Computed values

r2SCAN meta-GGA gives trigonal Al2Cu4Ti3 (space group P-3m1, no. 164) a DOS within ~0.4 eV of E_F of 0.429 states/eV per atom, a spin polarization near the Fermi level of 2.72 % and a max. atomic spin moment m_s of 0.798 μ_B. r2SCAN+D3(BJ) gives a tellurium-for-antimony substitution in trigonal GaHRbSb (space group P3m1, no. 156) (1 in every 9 substituted) (remark: doubtful: it includes the strain energy of another functional's geometry) a ΔE_sub of 0.11 eV. DFT (PBEsol) gives Ni3SnSe4 (space group Amm2) (remark: doubtful: it relaxed to a cell whose proportions differ from the given one's by over 8%) a DOS within ~0.4 eV of E_F of 0.813 states/eV per atom. DFT (PBEsol) gives a (10-11)-oriented hexagonal Ag2Pd3Y3 surface (space group P6_3/mcm, no. 193) (slab thickness = 4.4 Å) a vacuum work function of 3.08 eV. r2SCAN meta-GGA gives a radium-for-francium substitution in hexagonal FrScSe2 (space group P6_3/mmc, no. 194) (1 in every 8 substituted) (remark: doubtful) a total spin magnetic moment of the cell of 0.311 μ_B and a max. atomic spin moment m_s of 0.029 μ_B. r2SCAN meta-GGA gives a gold-for-zinc substitution (10-fold site) in triclinic Cu2Zn10Zr (space group P-1, no. 2) (1 in every 20 substituted) an a of 4.995 Å, a lattice parameter b of 6.587 Å, a cell parameter along the c axis of 6.620 Å, an average nearest-neighbor distance at the 10-coordinate dopant site of 2.631 Å and a relative change in mean atomic volume of 1.546 %. HSE06 hybrid DFT gives the (110) surface of Cs2CrF6 (space group Fm-3m) (6.3 Å film) a net magnetic moment μ of 0.22 Bohr magnetons per atom. DFT-LDA gives a 2D sheet of monoclinic MoS3SeW (space group P2/m, no. 10) (N = 2 layers) a calculated electronic band gap of 1.26 eV. DFT-LDA predicts that a (010)-oriented monoclinic C4Ge3Si surface (space group Cm, no. 8) (slab thickness = 13.0 Å) has a vacuum work function of 4.99 eV. r2SCAN+rVV10 predicts that an aluminum-for-indium substitution in trigonal As3Ga4In2Sb3 (space group P31m, no. 157) (1 in every 6 substituted) (remark: doubtful: it includes the strain energy of another functional's geometry) has a ΔE_sub of -0.22 eV. vdW-DF3-opt2 gives orthorhombic AlGa3N4 (space group Fmm2, no. 42) a calculated width of the largest electronic gap close to E_F of 2.135 eV and a calculated energy of the lowest unoccupied state relative to the highest occupied state of 2.135 eV. In the lab, Al0.25Ga0.75N (alloy, amorphous) shows an optical gap of 4.1 eV (film, from transmission cutoff near 300 nm, UV-visible transmission). EAM (force field) predicts that a (010)-oriented monoclinic MoTa2W4 surface (space group Cm, no. 8) (slab thickness = 9.0 Å) has a surface energy of 2.36 J m-2. HISS gives a (010) surface slab of AlCo2NiPt2 (film thickness ~7 Å, plane indexed on the ordered lattice) (remark: doubtful) a vacuum work function of 4.66 eV. HSE06 hybrid DFT predicts that the (11-20) surface of CaZnSbH (space group R3m) (6.4 Å film) has an E_vac − E_CBM of 3.11 eV. r2SCAN+D3(BJ)-ATM predicts that a (10-10)-oriented hexagonal InPdSr surface (space group P-62m, no. 189) (slab thickness = 13.0 Å) (remark: doubtful) has a DOS within ~0.2 eV of E_F of 0.564 states/eV per atom. optB88-vdW gives tetragonal BaMgPb (space group P4/nmm, no. 129) a volume per atom of 34.1 Å3/atom. DFT (PBEsol) gives an antimony-for-tellurium substitution (site 3 of 4) in rhombohedral Cd5Te6Zn (space group R3, no. 146) (1 in every 12 substituted) a ΔE_sub of 1.54 eV. DFT (PBEsol) gives SrLaCa2Au4Ga4 (space group C2/m) a calculated electronic band gap of 0.00 eV. r2SCAN meta-GGA predicts that a silver-for-titanium substitution in tetragonal O5Ti4 (space group I4/m, no. 87) (1 in every 16 substituted) has an a of 6.671 Å, a cell parameter along the c axis of 4.150 Å, an average nearest-neighbor distance at the 6-coordinate dopant site of 2.295 Å and a relative change in mean atomic volume of 2.425 %. r2SCAN meta-GGA predicts that monoclinic In5Pd6Zn (space group C2/m, no. 12) has a ΔE_f of -0.56 eV/atom. r2SCAN meta-GGA gives a gallium-for-vanadium substitution in tetragonal rutile vanadium dioxide (1 in every 8 substituted) an a of 4.526 Å, a cell parameter along the c axis of 2.853 Å, an average nearest-neighbor distance at the 6-coordinate dopant site of 1.977 Å and a relative change in mean atomic volume of 0.182 %. rMS-RPBEl predicts that a (11-20)-oriented rhombohedral CrNaSe2 surface (space group R3m, no. 160) (slab thickness = 3.7 Å) has a max. atomic spin moment m_s of 3.168 μ_B. DFT (PBEsol) predicts that CuO (space group P42/mmc) has a volume per atom of 10.7 Å3/atom. Experimentally, CuO (C2/c) has a volume of 10.13 Å³/atom (diffraction). r2SCAN meta-GGA gives tetragonal cadmium sulphide (space group P4_2/mnm, no. 136) a density of 4.486 g/cm3, an a of 7.134 Å, a cell parameter along the c axis of 4.203 Å and an average distance from Cd to its 4 nearest neighbors of 2.552 Å. As measured, CdS (P63mc) has a density of 4.84 g/cm³ (300 K).